Calculated properties

crystal; space group; system; measured; theory; remark; result
Li3YAs2 (lithium yttrium arsenide); P-3m1, trigonal; -; -; r2SCAN+SOC; -; directionally averaged hole effective mass (harmonic mean) 0.274 m0
Ni-Pt-Cu compound NiPt2Cu3; Pmmm, orthorhombic; -; -; r²SCAN; without LO-TO splitting; highest Γ-point phonon frequency 238 cm^-1
GeGaPSe; P3m1, trigonal; -; -; rev-vdW-DF2; -; "C33 26.64 GPa; C44 13.82 GPa; Hill-averaged Poisson ratio 0.220"
Ta5Mo3N8 (tantalum molybdenum nitride); Amm2, orthorhombic; -; -; HSE; -; ΔEf -0.80 eV per atom
C26H12Br4GaS14; P21/m, monoclinic; -; volume 16.26 Å³/atom (298 K, diffraction); r2SCAN+D3(BJ); -; cell volume per atom 15.8 Å³/atom
B3Al5As3Sb5; R3m, rhombohedral; -; -; HSE; -; calculated VBM–CBM gap 0.00 eV
anti-rutile Ti2N; -; -2.4% biaxial strain in the (100) plane; unstrained Ti2N (P42/mnm): volume 12.37 Å³/atom (diffraction); HSE; -; cell volume per atom 11.8 Å³/atom
BeSnPBi; Cc, monoclinic; -; -; GGA-PBEsol; -; Debye temperature from elastic constants 266.0 K